Computed values

PET-OMat-S (machine-learned potential) predicts that Pd₂CoFe (space group #139) (remark: without LO-TO splitting) has a maximum zone-center phonon frequency (no LO-TO splitting) of 224 cm-1.
r2SCAN meta-GGA predicts that lithium substituting for palladium (Li(Pd)) in Pd₂CoFeP₂ (space group #115) (1/8 substitution) has a DOS within ~0.4 eV of EF of 0.504 states/eV per atom.
PBEsol+DMFT predicts that platinum substituting for rhodium (Pt(Rh)) in Co₇Rh (space group #225) (1/4 substitution) has a highest long-lived on-site d-electron moment in the paramagnetic (PM) phase of 1.016 Bohr magnetons and a largest instantaneous d-electron local moment of 1.708 Bohr magnetons.
HSE06 hybrid DFT gives SnZn₅Ca₆ (space group #71) a calculated VBM–CBM gap of 0.0 eV.
vdW-DF3-opt1 predicts that sodium substituting for tin (Na(Sn)) in A15 SnNb₃ (space group #223) (25% Na doping) has a DOS within ~0.4 eV of EF of 1.215 states/eV per atom.
HISS predicts that the (101̄0) surface plane of Mo₂VCsO₈ (space group #164) (thickness t = 4.9 Å) has a calculated VBM–CBM gap of 2.8 eV.
DFT (PBEsol) gives a neutral selenium-on-zinc antisite (Se(Zn)) (site 4 of 5) in Zn₅Hg₃S₃Se₅ (space group #156) (48-atom cell, chemical potentials of the pure elements) a formation enthalpy of 2.7 eV.
PET-OMAD-S+D3(BJ) (machine-learned potential) gives MgI₂ (space group #156) a mean atomic volume of 31 Å^3/atom. As measured, MgI2 (P-3m1) has a volume of 34.18 Å³/atom (150 K, diffraction).